Simulation summary

| formula | symmetry | system | method | remark | result | measured |
|---|---|---|---|---|---|---|
| TiPt2Al | P4/mmm | neutral Al-on-Ti antisite, under -1% of biaxial strain in the (001) plane, 48-atom cell | r²SCAN | - | density of states within about 0.4 eV of the Fermi level 0.597 states/eV per atom | - |
| BaCu2In | R-3m | (11-20) surface, 6.7 Å film | HISS+SOC | - | density of states within about 0.2 eV of the Fermi level 0.653 states/eV per atom | - |
| In₃Ga₂AsSb₄ | Imm2, orthorhombic | - | r²SCAN | - | lattice constant a 4.454 Å; lattice constant b 4.455 Å; lattice constant c 31.52 Å; density 5.554 g/cm³; mean distance to the nearest neighbour 2.702 Å; shortest distance between two atoms 2.676 Å | - |
| Ca2OCl2 | P-3m1 | - | rVV10 | - | volume 21 Å³/atom | - |
| Tl₂BiAsTe₄ | P2/m, monoclinic | As-site Sn, 1 in 4 | LDA | - | calculated gap between filled and empty levels 0.000 eV | - |
| Zr₂AuAg | P4mm, tetragonal | - | r2SCAN+SOC | - | density of states within about 0.2 eV of the Fermi level 0.521 states/eV per atom; mean Fermi velocity 4.815 10⁵ m/s | - |
| FrKCl₂ | R3̄m, rhombohedral | (112̄0) face, 4.7 Å film | r²SCAN | - | surface energy 0.2 J/m2 | - |
| CdSiN₂ | Pna2₁, orthorhombic | (010) face, 13.3 Å film | LDA | - | electron affinity 4.4 eV | - |
| Ga₂AlAs₃ | P31m, trigonal | - | PET-MAD-S 1.6 (machine-learned potential) | without LO-TO splitting | top optical phonon 355 cm-1 | - |
| lanthanum scandate (LaScO₃) | P2₁/m, monoclinic | - | HSE06 | - | calculated band gap 5.3 eV | LaScO3 (Pnma): band gap 6.0 eV (onset of optical conductivity) |
| SrMg₂H₆ | P4/mmm, tetragonal | Mg-site Sb, 1 in 8 | r²SCAN | - | substitution energy 3.7 eV | - |
| ordered Mg₀.₅Zn₀.₅Se | Pmc2₁, orthorhombic | (010) face, 21.3 Å film | r2SCAN+D3(BJ)+SOC | - | calculated smallest direct gap 2.461 eV | - |
| Ti₆Al₂C | Fm3̄m, cubic | - | SevenNet-0 (machine-learned potential) | - | shear modulus (Hill average) 24.55 GPa; Young's modulus (Hill average) 69.10 GPa; elastic constant C11 139.6 GPa; elastic constant C12 116.9 GPa; elastic constant C44 40.92 GPa; Poisson's ratio (Hill average) 0.407 | - |
| TiHg2Cd | P4/mmm | - | PBEsol+DMFT | - | largest lasting moment of a d shell in the paramagnet 0.893 μB; largest instantaneous moment of a d shell 1.986 μB | - |
| Ni₂CuSn₄ | R3̄m, rhombohedral | (101̄1) face, 3.6 Å film | r²SCAN | - | work function 4.4 eV | - |
| Ga₆AlP₄As₃ | Imm2, orthorhombic | neutral Ga-site vacancy (site 5 of 6), 28-atom cell, from the pure elements | GGA-PBEsol | - | defect formation energy 3.8 eV | - |
| ZrMoGe | Pnma, orthorhombic | - | rVV10 | - | calculated band gap 0.0 eV | - |
| Cs3HSe2O8 | C2/m | - | OFR2 | - | energy of formation -1.3 eV/atom | - |
| LaPd4Ga | Cmmm | In substituting for Ga, 1 in 6 | r²SCAN | - | lattice constant a 5.607 Å; lattice constant b 8.799 Å; lattice constant c 4.465 Å; mean distance from the doped site to its 8 nearest neighbours 2.700 Å; change in volume per atom 1.169 % | - |
| HfZrNb₂N₄ | P3m1, trigonal | - | r²SCAN | - | density of states within about 0.2 eV of the Fermi level 0.267 states/eV per atom | - |
| InBiTe₂ | R3m, rhombohedral | (112̄0) face, 6.6 Å film | r²SCAN | - | electron affinity 4.0 eV | - |
| Sn3Ge7Si6 | R3m | neutral Ge interstitial, 48-atom cell | optB86b-vdW | - | calculated gap between filled and empty levels 0.000 eV | - |
| SrVZnF₆ | P312, trigonal | (112̄0) face, 5.4 Å film | vdW-DF-cx | - | largest spin moment on one atom 2.756 μB | - |
| AlICl₆ | P2₁, monoclinic | I-site Br, 1 in 6 | PBEsol+D3 | doubtful: it includes the strain energy of another functional's geometry | substitution energy 0.9 eV | - |
| In₆Se₅S | P3m1, trigonal | S-site Cl, 1 in 4 | HSE06+D3(BJ) | doubtful | calculated widest gap near the Fermi level 0.898 eV | - |
| Nb5W3 | P4/mmm | (110) surface, 4.5 Å film | r2SCAN+SOC | - | work function 4.5 eV | - |
| LaYSeS | R3m, rhombohedral | (112̄0) face, 8.0 Å film | mBEEF | - | density of states within about 0.2 eV of the Fermi level 0.654 states/eV per atom | - |
| NiAgCu₂ | R3̄m, rhombohedral | - | r²SCAN | without LO-TO splitting | top optical phonon 271 cm-1 | - |
| Mn₃In₂Al | P2/m, monoclinic | - | GGA-PBEsol | - | net moment 1.3 μB/atom | - |
| PtPb₃Bi | P4₂/mnm, tetragonal | Bi-site Sn, 1 in 8 | SCAN+rVV10 | - | density of states within about 0.4 eV of the Fermi level 0.409 states/eV per atom | - |
| K₂IrCl₂Br₄ | C2/m, monoclinic | - | GGA-PBEsol | - | density of states within about 0.2 eV of the Fermi level 0.736 states/eV per atom; spin polarisation near the Fermi level -43.91 %; largest spin moment on one atom 0.469 μB | - |
| Ta2RuPt | I4/mmm | (100) surface, 6.1 Å film | r²SCAN | - | surface energy 2.9 J/m2 | - |